DFT results

* lead gallium oxide PbGa₂O₄ [Fd3̄m]: MACE-MPA-0+D3(BJ) (machine-learned potential) V/N 12.9 Å³/atom [observed: PbGa2O4 (P1): volume = 15.07 Å³/atom (diffraction)]
* palladium arsenide Pd₄As [P4̄2₁c]: DFT (LDA) average DOS within approximately ±0.2 eV of the Fermi level 0.594 states/eV per atom
* titanium tantalum germanide TiTaGe [I4/mmm]: HSEsol average DOS within approximately ±0.4 eV of the Fermi level 0.411 states/eV per atom
* NaTl2AlF6 [Fm-3m], (110) surface, 11.7 Å film: r2SCAN+rVV10 calculated E_g (direct) 4.487 eV
* magnesium hafnium zirconium nitride Mg₃Hf₂ZrN₆ [C2/m]: DFT (PBEsol) formation energy from the elements -1.60 eV/atom
* Ta4Cr, (100) film, about 7 Å thick ({210} on the underlying cubic axes), with Nb for the outermost Ta: DFT (r2SCAN) average DOS within approximately ±0.2 eV of the Fermi level 1.146 states/eV per atom
* NbMo2Si6 [C222], V substituting for Mo, 1 in 8: DFT (r2SCAN) energy of substitution -0.04 eV
* Ca-Mg-Au-Ga compound Ca₂MgAu₄Ga₃ [P4̄m2], Li_Au center (site 1 of 3), on 1 of 16 sublattice sites: r2SCAN+SOC average DOS within approximately ±0.4 eV of the Fermi level 0.445 states/eV per atom
* Fe-Rh-Cu compound Fe₄Rh₅Cu [P4/mmm], (101) facet, film thickness 11.7 Å: DFT (PBEsol) E_vac − E_F 4.28 eV
* Ni-Au compound Ni₇Au₂ [P3̄1m]: DFT (PBEsol) average DOS within approximately ±0.4 eV of the Fermi level 1.472 states/eV per atom, degree of spin polarisation around E_F -63.56 %, maximum spin magnetic moment on a single atom 0.655 μB
* Sr-Mg-Ag compound SrMgAg [Fmmm]: DFT (PBEsol) V/N 27.5 Å³/atom
* manganese iron silicide Mn₃FeSi₄ [R3], neutral V_Fe center, 32-site supercell: DFT (PBEsol) average DOS within approximately ±0.4 eV of the Fermi level 0.817 states/eV per atom, degree of spin polarisation around E_F -17.76 %, net spin magnetic moment per cell 10.88 μB, maximum spin magnetic moment on a single atom 0.936 μB
* chalcopyrite ZnSnAs₂ [I4̄2d]: evGW@r2SCAN calculated maximum gap around the Fermi energy 0.564 eV, calculated E_gap (HOMO-LUMO) 0.564 eV [observed: band gap = 0.73 eV (chalcopyrite, at Γ)]
* Cu-Au-Sn compound CuAu₅Sn₄, (110) surface slab, ≈12 Å thick, Sn → In substitution at the outermost Sn sites: hybrid DFT (HSE06) average DOS within approximately ±0.2 eV of the Fermi level 0.333 states/eV per atom
* Cd2Hg2ZnTe5 [I-4m2], (100) surface, 9.1 Å film: BEEF-vdW calculated band gap E_g 0.93 eV
* Pd-Ni compound Pd₂Ni₃ [R3̄m]: MACE-MPA-0 (machine-learned potential) lowest zone-center optical phonon frequency (negative if imaginary) 63.84 cm-1
* yttrium zirconium arsenide YZrAs [I4/mmm], (100) facet, film thickness 8.1 Å: r2SCAN+D3(BJ) E_vac − E_F 3.49 eV
* ZrFeGa [P-62m]: MACE-MPA-0 (machine-learned potential) incompressibility 122 GPa
* Ta-Pd compound Ta₂Pd [Fmmm], (001) facet, film thickness 12.8 Å: rev-vdW-DF2 E_vac − E_F 5.19 eV
* Ta-Pt-In compound Ta₂Pt₉In [P4/mmm], neutral Ta_Pt center (site 4 of 4), 24 atoms per supercell, pure elements as reference: DFT (PBEsol) formation energy E_f 0.51 eV
* GeS [R3m], (112̄0) facet, film thickness 5.6 Å: DFT (PBEsol) surface formation energy 0.42 J/m^2
* Sc₆C₂PSe₃ [P1̄], neutral V_C center, 36 atoms per supercell, pure elements as reference: DFT (PBEsol) formation energy E_f 1.50 eV
* Sr-Mg-La compound Sr₄Mg₅La [P4/mmm]: WC average DOS within approximately ±0.2 eV of the Fermi level 0.879 states/eV per atom
* Na2PdH6 [Fm-3m]: PET-OMat-S (machine-learned potential) longitudinal wave speed c_L in a polycrystal 3.895 km/s, transverse sound velocity v_t of the polycrystalline aggregate 2.276 km/s, elastic Debye temperature θ_D 338.6 K
* LiSrP [P63/mmc], (11-20) surface, 8.7 Å film: AM05 E_vac − E_VBM 2.78 eV
* Sn₄Zn₄Te₃Se₅ [Cmm2]: rev-vdW-DF2 formation energy from the elements -0.36 eV/atom
* Ti-Nb-Zn compound Ti₄Nb₄Zn [I4/mmm]: DFT (r2SCAN) average DOS within approximately ±0.4 eV of the Fermi level 1.238 states/eV per atom
* ordered Ba₂As₀.₅P₀.₅ [P4/mmm], (101) facet, film thickness 8.8 Å: hybrid DFT (HSE06) (remark: doubtful: it includes the strain energy of another functional's geometry) surface formation energy 0.33 J/m^2
* Ba-Mg-Ag-Sn compound Ba₂MgAg₃Sn₄ [C222], Bi_Sn center (site 1 of 3), on 1 of 12 sublattice sites: hybrid DFT (HSE06) average DOS within approximately ±0.4 eV of the Fermi level 0.364 states/eV per atom
* calcium indium bromide CaInBr₃, (010) surface slab, ≈14 Å thick, In → Li substitution at the outermost In sites: hybrid DFT (HSE06) calculated E_g (direct) 4.138 eV
* ScSCl [Pmmn]: HSE06+D3 calculated E_g (direct) 3.171 eV
* Cd₂SnGeP₃As [P1]: DFT (r2SCAN) V/N 24.7 Å³/atom